DFT results

When ZrSi2N4 in R3m is calculated with GGA-PBEsol (remark: doubtful), the theoretical density is 4.682 g/cm^3 and the c lattice constant is 15.15 Å. When ZrGa₃ in I4/mmm is calculated with GGA-PBE (remark: without LO-TO splitting), the highest Γ-point phonon frequency is 239 cm⁻¹. When MgLaTl in P6̄2m (uniaxial strain ε = -1.6% along [112̄0]) is calculated with GGA-PBEsol, the mean ε_trans is 0.432 %. We ran revTPSS on Ge3N4 in I-43d (remark: doubtful: it includes the strain energy of another functional's geometry) and found that its ΔHf is 0.05 eV/atom. As measured, Ge3N4 (phase not stated) has a formation enthalpy of -0.0967 eV/atom (298 K). We ran LDA on alpha-Ti in P6₃/mmc and found that its volume per atom is 16.1 A^3/atom. Experiment gives it a volume of 17.66 Å³/atom (diffraction). When Sc₂InGaO₆ in R3 (-3% axial strain along [0001] at fixed cross-section) is calculated with GGA-PBEsol, the mean NN distance is 1.999 Å, the smallest first-neighbour distance of oxygen is 1.944 Å and the longest O–neighbour distance in the first coordination sphere is 2.252 Å. When ordered Ta₁.₅Nb₁.₅Ga in Pmm2 is calculated with MACE-MPA-0 (machine-learned potential) (remark: without LO-TO splitting), the highest Γ-point phonon frequency is 116 cm⁻¹. We ran GGA-PBE on Ti₄Al₂CN in P3̄m1 and found that its ΔHf is -0.97 eV/atom. When ordered Cd₀.₆Zn₀.₄O in R3̄m (uniaxial strain ε = -1% along [0001]) is calculated with GGA-PBE, the E_strained − E_unstrained is 0.601 meV atom⁻¹ and the uniaxial tensile stress (negative in compression) is -1.571 GPa. We ran LDA on cubic perovskite SrSnO₃ (at p = 16 GPa) and found that its electron effective mass m* is 0.25 m_0. We ran GGA-PBEsol on Sr2PdZnO4 in P4/mmm and found that its volume per atom is 17.0 A^3/atom. We ran PET-OMat-S (machine-learned potential) on TaVCN in P4/mmm and found that its lowest zone-center optical phonon frequency (negative if imaginary) is 81.74 cm⁻¹.